{"formula": "Cs2PtZn", "sg": "P-3m1", "case": "(11-20) surface", "xc": "r2SCAN+rVV10", "work function [eV]": 1.95}
{"formula": "(100) Sr₃SbI₃ surface", "sg": "I4₁32", "xc": "DFT-r2SCAN", "VBM depth below vacuum [eV]": 4.15}
{"formula": "PdLi", "sg": "Pnma", "xc": "DFT-r2SCAN", "atomic volume [A^3/atom]": 13.8, "lab value": "PdLi (P-6m2): volume = 13.76 Å³/atom (diffraction)"}
{"formula": "V₆SrO₁₅", "sg": "P1", "xc": "r2SCAN+U", "maximum atomic magnetic moment μ_max [μB]": 0.66}
{"formula": "Li2Ni23O24", "sg": "P2/m", "case": "gap: HSE06, wavelength: 589, thickness: 500", "xc": "r2SCAN+U with independent particles and HSE06's gap, at long wavelengths", "index of refraction n(λ → ∞) at the independent-particle level": 2.16, "Δn(ω→0) in the IPA": 0.012}
{"formula": "TcBiO₅", "sg": "P1̄", "xc": "r2SCAN+rVV10", "mass density [g/cm3]": 5.76, "energy above the convex hull of competing phases [meV per atom]": -28, "crystal binding energy relative to isolated atoms [eV per atom]": 4.82}
{"formula": "Sn₃LiNa₂N₃", "sg": "Cmc2₁", "xc": "r2SCAN+rVV10", "bulk modulus [GPa]": 57}
{"formula": "PdRuW", "sg": "R3̄m", "xc": "DFT-PBEsol", "mass density [g/cm3]": 14.95, "energy above the convex hull of competing phases [meV per atom]": 80, "DOS at the Fermi level [per eV per atom]": 0.65}